Simulation summary

SrNbSbO6 (space group P312) by PET-OMat-S+D3(BJ) (machine-learned potential) => bulk modulus K 92 GPa
tetragonal SrCuO2, under uniaxial strain of +2.25% in the [100] direction, other dimensions fixed by PBEsol+DMFT => maximum dynamically screened moment of a d shell in the paramagnetic state 0.139 μ_B, largest equal-time local magnetic moment of any d shell 0.735 μ_B, effective mass enhancement 1.490
Rb2TlTaSe4 (space group I-42m) by r2SCAN => ε(0) 11.1
TcPd2PtO6 (space group Cmmm) by r2SCAN => lowest optical-branch frequency at the BZ center (negative for an imaginary mode) 106.9 1/cm
Ag3AuTeSe (space group R3) by LDA => calculated VBM–CBM gap 0.00 eV
Li2TiF6 (space group P-31m) by PBEsol (remark: without LO-TO splitting) => highest Γ-point phonon frequency 591 1/cm
ordered Hg0.75Zn0.25Se (space group I-42m) by Stillinger-Weber (force field) => elastic stiffness constant C44 25.03 GPa, Poisson's ratio (Hill) 0.332, longitudinal sound velocity v_l (polycrystalline) 3.295 km s⁻¹, v_t (polycrystal) 1.653 km s⁻¹, θ_D from the mean sound velocity 184.6 K
TaNi6Sn (space group P4/mmm), -2% isotropic strain within the (110) plane by PBEsol => atomic volume 11.9 A^3/atom
Al5As4Sb (space group R3m) by PBEsol => atomic volume 24.0 A^3/atom
ZrSn2S4Se2 (space group Cm), -0.75% isotropic strain within the (010) plane by r²SCAN+D3(BJ) (remark: without LO-TO splitting) => highest Γ-point phonon frequency 332 1/cm
BaPtInSn2 (space group Imm2) by PBEsol => lowest optical-branch frequency at the BZ center (negative for an imaginary mode) 48.46 1/cm
Hf2P2Se (space group P-3m1) by PBEsol => ΔH_f -0.81 eV/atom
V3PdCu (space group I4mm) by PBEsol => lowest optical-branch frequency at the BZ center (negative for an imaginary mode) 136.1 1/cm, phonon-limited basal-plane resistivity at room temperature 32.04 μΩ cm, phonon-induced electrical resistivity in the c direction at room temperature 61.76 μΩ cm, total EPC strength λ 0.443, electron MFP at room temperature 3.938 nm
Sc6Al2CN (space group Fm-3m), -2.4% [111] uniaxial strain by PET-OMAD-S (machine-learned potential) => atomic volume 17.0 A^3/atom
tetragonal SiS2, shear strain of +1.12% between the [110] and [001] directions by r2SCAN => ε(0) 7.1
RbN3 (space group P4/mmm) by PBEsol => lowest optical-branch frequency at the BZ center (negative for an imaginary mode) 97.62 1/cm, average electronic part of the relative permittivity 2.535, isotropically averaged refractive index n(λ → ∞) 1.592, birefringence Δn (n_e − n_o) 0.412
Fe3Pt2Ni (space group P4/mmm) by HSE06 (remark: doubtful: the cells may be in different spin or electronic states, so their differences needn't come from the stated change) => magnetization M 1.96 Bohr magnetons per atom
MgPb2Se3 (space group P-3m1) by PBEsol (remark: doubtful: the gap is so narrow that the bands may be inverted) => direction-averaged hole mass m_h (harmonic mean) 0.163 m₀
L12 TiPd3 (space group Pm-3m), +1% biaxial strain in the (001) plane by SevenNet-l3i5 (machine-learned potential) (remark: without LO-TO splitting) => highest Γ-point phonon frequency 212 1/cm
LaSH (space group P-6m2) by r2SCAN => atomic volume 18.4 A^3/atom
La2VAsO8 (space group I-4m2) by PBEsol => ΔH_f -2.79 eV/atom
LiAgAl2Se4 (space group I-4) by HSE06 => calculated lowest direct bandgap 3.176 eV
cooperite (PtS), +2% [100] uniaxial strain by GW (G₀W₀@r²SCAN) => calculated VBM–CBM gap 1.29 eV; vs expt.: unstrained PtS (P42/mmc): band gap = 1.4 eV (powder, diffuse reflectance)
Ni2SnSb (space group P-6m2), +2.4% isotropic strain within the (0001) plane by r2SCAN => strain along the (0001) plane normal -1.888 %